Simulation summary

With r2SCAN+rVV10, we obtain for monoclinic Au2 Mo1 S4 in P2₁/m a volume of 21 Å³/atom.

Calculations on ZnGa2GeP4 in I-4 with r2SCAN, harmonic yield a lowest optical phonon at Γ (negative if imaginary) by r2SCAN of 106 cm⁻¹, a highest phonon at Γ without the LO shift by r2SCAN of 393 cm⁻¹, a lowest phonon among the waves that double the cell (negative if imaginary) by r2SCAN of 80 cm⁻¹, a most imaginary phonon (negative, or 0 if there is none) by r2SCAN of 0 cm⁻¹, a top of the phonon spectrum by r2SCAN of 402 cm⁻¹ and a mean phonon frequency by r2SCAN of 248 cm⁻¹.

Calculations on triclinic O7 Sr1 W2 in P1̄ (spin-unpolarized) with r2SCAN yield a formation energy of -2.6 eV/atom.

Calculations on the (10-11) surface of Li2HgO2 in R-3m with r2SCAN yield a surface energy of 0.3 J/m2.

With r2SCAN+rVV10, we obtain for AlSn2Bi in P-1 a formation energy of 0.1 eV/atom.

With derived from r2SCAN and from diffusion Monte Carlo on cohesion (with LDA's fixed nodes), we obtain for monoclinic B4 Mg2 O10 Zr1 in Pc a cohesive energy per volume by diffusion Monte Carlo of 0.775 eV/Å³.

Calculations on tetragonal Ge5 Si1 Sn1 in I4̄ with r2SCAN yield a formation energy of 0.0 eV/atom.

With linear response in r2SCAN, we obtain for kotulskite (palladium monotelluride) an electron-phonon coupling λ in r2SCAN of 0.80. In experiments on PdTe (P63/mmc), the electron–phonon coupling constant is 0.7 (polycrystal, by McMillan's formula, McMillan formula from Tc and a Debye temperature of 200 K).

Calculations on Cu9GeV3Se12 in Cmm2 with r2SCAN yield a volume of 22 Å³/atom.

With r2SCAN, we obtain for tetragonal Mn2 P1 Ru1 in P4/mmm a bulk modulus of 153 GPa.

Calculations on tetragonal Al1 Ba1 Sc1 Te4 in I4̄ with r2SCAN+rVV10 yield a formation energy of -1.2 eV/atom.

Calculations on monoclinic Ni1 Te4 Ti1 in P2/m with r2SCAN+rVV10 yield a volume of 24 Å³/atom.